DFT results

| Crystal | Symmetry | Case | Method | Remark | Result | experiment |
|---|---|---|---|---|---|---|
| cubic Co3IrP4Ti4 | P-43m, cubic | lattice fixed to that of Ti4Co3IrAs4 | HSE | doubtful: two programs disagree under PBEsol | extinction coefficient at 589 nm 0.010 | - |
| hexagonal Ag3Cu3La2Sr | P-62m, hexagonal | +0.8% axial strain in the [11-20] direction | r²SCAN | - | mean transverse strain -0.342 % | - |
| tetragonal CoRu4Zr5 | P4/mmm, tetragonal | - | GGA-PBEsol | - | density of states within about 0.2 eV of the Fermi level 0.472 states/eV per atom | - |
| hexagonal Pt2Zn | P63/mmc, hexagonal | - | PET-OMat-S (machine-learned potential) | - | formation energy -0.33 eV/atom | - |
| trigonal Co6RhRu3 | P3m1, trigonal | +4.5% axial strain in the [1-100] direction | SevenNet-l3i5 (machine-learned potential) | - | energy relative to the unstrained cell 15.24 meV/atom; uniaxial stress, positive in tension 8.514 GPa | - |
| ScTaRuIn | P4mm | - | BEEF-vdW | - | density of states within about 0.2 eV of the Fermi level 0.799 states/eV per atom; mean Fermi velocity 2.253 10⁵ m/s | - |
| hexagonal Mg2O5Y2 | P63/mmc, hexagonal | - | MACE-MPA-0 (machine-learned potential) | - | lowest optical phonon at the zone centre (negative if imaginary) 47.33 cm⁻¹ | - |
| cubic Br3TlYb | Pm-3m, cubic | - | r²SCAN | doubtful: two programs disagree under PBEsol | formation energy -1.92 eV/atom | - |
| orthorhombic Cu2PbSe2Te | Imm2, orthorhombic | - | rev-vdW-DF2 | - | density of states within about 0.2 eV of the Fermi level 0.625 states/eV per atom | - |
| hexagonal Fe3Ge | - | -1.2% axial strain in the [0001] direction | r²SCAN | - | volume 12.2 Å³/atom | unstrained Fe3Ge (P63/mmc): volume 12.21 Å³/atom (diffraction) |
| trigonal P2Ru2Ta | P-3m1, trigonal | - | GGA-PBEsol | - | formation energy -0.60 eV/atom | - |
| monoclinic BaLaO6SrTa | Cm, monoclinic | - | mBJ | doubtful | hole mass (harmonic mean over directions) 3.810 m_e | - |
| HgInAsS | R3m | - | GGA-PBEsol | - | shear modulus (Hill average) 21.64 GPa; Young's modulus (Hill average) 57.48 GPa; elastic constant C11 88.52 GPa; elastic constant C12 39.58 GPa; elastic constant C13 36.37 GPa; elastic constant C33 101.0 GPa | - |
| monoclinic AuW2 | C2/m, monoclinic | - | r2SCAN-L | doubtful: it includes the strain energy of another functional's geometry | formation energy 0.40 eV/atom | - |
| orthorhombic Al5AsGaP5 | Pmm2, orthorhombic | - | HSE12s | - | calculated smallest direct gap 2.154 eV; hole mass (harmonic mean over directions) 0.324 m_e | - |
| MnAl | P4/mmm | -1.5% uniaxial strain along [110] | PBEsol+SOC | - | net magnetic moment 1.13 μB/atom | - |